Computed values

PET-OMat-S (machine-learned potential) gives ZnGeN2 (R3m, rhombohedral) (at p = 5 GPa) (remark: without LO-TO splitting) a highest zone-center phonon frequency of 756 cm-1. Experiment gives ZnGeN2 (Pna21) at ambient pressure a highest zone-centre phonon of 785.9 cm⁻¹ (single crystal, polarized micro-Raman).
PBEsol predicts that Sc2BiAlO6 (P-6m2) (remark: without LO-TO splitting) has a highest zone-center phonon frequency of 840 cm-1.
PBE+D3(BJ) predicts that InGa3Te4 (P3m1) (remark: without LO-TO splitting) has a highest zone-center phonon frequency of 282 cm-1.
PBE gives Au3CsO2 (P-3m1, trigonal) (lattice parameters set to CsAg3O2 values) (remark: without LO-TO splitting) a highest zone-center phonon frequency of 515 cm-1.
PET-MAD-S 1.6 (machine-learned potential) predicts that a free-standing 2D crystal of YI3 (remark: without LO-TO splitting) has a highest zone-center phonon frequency of 198 cm-1.
PBEsol gives wurtzite HgTe (lattice parameters set to CdTe values) (remark: without LO-TO splitting) a highest zone-center phonon frequency of 141 cm-1. As measured, HgTe (zinc blende, F-43m) has a highest zone-centre phonon of 116 cm⁻¹ (film, 1.5 K, resonant Raman scattering).
PET-MAD-S 1.6 (machine-learned potential) gives a free-standing 2D crystal of MoSTe (+1.5% in-plane biaxial strain) (remark: without LO-TO splitting) a highest zone-center phonon frequency of 385 cm-1.
AM05 gives InN ([0001] axis strained uniaxially by -1.5%) (remark: without LO-TO splitting) a highest zone-center phonon frequency of 563 cm-1. In the lab, InN (F-43m) shows a highest zone-centre phonon of 457 cm⁻¹ (film, Raman scattering).
SevenNet-0 (machine-learned potential) predicts that SiGe (Imm2, orthorhombic) (-1% isotropic strain within the (001) plane) (remark: without LO-TO splitting) has a highest zone-center phonon frequency of 392 cm-1. When Si0.5Ge0.5 (diamond-type random alloy, Fd-3m) is measured, the highest zone-centre phonon is 490 cm⁻¹ (film, 300 K, Raman scattering).
PBE+U+D3(BJ) predicts that MoWO4 (P-6m2, hexagonal) (remark: without LO-TO splitting) has a highest zone-center phonon frequency of 729 cm-1.
PBEsol gives YInO3 (P3m1, trigonal) (lattice parameters set to LaYO3 values) (remark: without LO-TO splitting) a highest zone-center phonon frequency of 457 cm-1. In the lab, unstrained YInO3 (P63cm) shows a highest zone-centre phonon of 611 cm⁻¹ (powder, 295 K, Raman).
r2SCAN gives PdAs2 (Pa-3, cubic) (remark: without LO-TO splitting) a highest zone-center phonon frequency of 267 cm-1.
PBEsol predicts that β-tin Si (I41/amd) (+4.5% uniaxial strain along [110], other dimensions held) (remark: without LO-TO splitting) has a highest zone-center phonon frequency of 302 cm-1. Experiment gives unstrained Si (Fd-3m) a highest zone-centre phonon of 520.9 cm⁻¹ (Raman).
r2SCAN gives NiSi2 (Fm-3m) (+3% uniaxial strain along [001], other dimensions held) (remark: without LO-TO splitting) a highest zone-center phonon frequency of 324 cm-1.
PBEsol gives Ga2Te5 (I4/m, tetragonal) (remark: without LO-TO splitting) a highest zone-center phonon frequency of 227 cm-1.
LDA gives rock salt ScN (Fm-3m, cubic) (remark: without LO-TO splitting) a highest zone-center phonon frequency of 318 cm-1. Experimentally, ScN (Fm-3m) has a highest zone-centre phonon of 340.7 cm⁻¹ (film, spectroscopic ellipsometry).